Calculations on AgAlSTe (Cc) with r2SCAN yield a volume of 26 Å³/atom. With optPBE-vdW, we obtain for ordered Mg0.2Cd0.2Hg0.6O (Cm, no. 8) a volume of 14 Å³/atom. With PET-OMat-S (machine-learned potential), we obtain for Sr3TiSnO7 (I4mm) a volume of 14 Å³/atom. Calculations on ordered PtSn0.5Ge0.5Se (P21, no. 4) with r2SCAN yield a volume of 20 Å³/atom. With PET-OMat-S (machine-learned potential), we obtain for A15 Ti3Ir a volume of 16 Å³/atom. When Ti3Ir (Pm-3n) is measured, the volume is 15.71 Å³/atom (diffraction). With PET-OMat-S (machine-learned potential), we obtain for CaRh2Ge2 (P4/nmm, no. 129) a volume of 18 Å³/atom. Calculations on W3Ta2MoAl2 (Pm) with r2SCAN yield a volume of 16 Å³/atom. Calculations on BaIn6Al2 (P4/mmm, no. 123) with PBEsol yield a volume of 26 Å³/atom. Calculations on In4Fe3RuGa4 (Imm2, no. 44) with PBEsol yield a volume of 16 Å³/atom. Calculations on Ag4Co3IrTe8 (R-3m, no. 166) with MACE-MPA-0 (machine-learned potential) yield a volume of 26 Å³/atom. With PET-OMat-S+D3(BJ) (machine-learned potential), we obtain for HoCsSe2 (R-3m, no. 166) a volume of 31 Å³/atom. Calculations on SrTiO3 (Amm2, no. 38) with PBEsol yield a volume of 12 Å³/atom. In the lab, SrTiO3 (Pm-3m) shows a volume of 11.91 Å³/atom (diffraction).